First-principles data

Formula  Space group  Functional  Aggregate shear modulus [GPa]  Young's modulus (isotropic average) [GPa]  Aggregate Poisson's ratio  C11 [GPa]  C12 [GPa]  C13 [GPa]  measured
filled skutterudite Fe₄CeP₁₂  Im-3  vdW-DF3-opt2  137  321  0.174  362  65.4  65.4  -
B20 CoSi  P213  BEEF-vdW  116  296  0.272  366  141  141  C11 354.3 GPa (single crystal, 6.5 K, sound velocities), C12 131.3 GPa (single crystal, 300 K)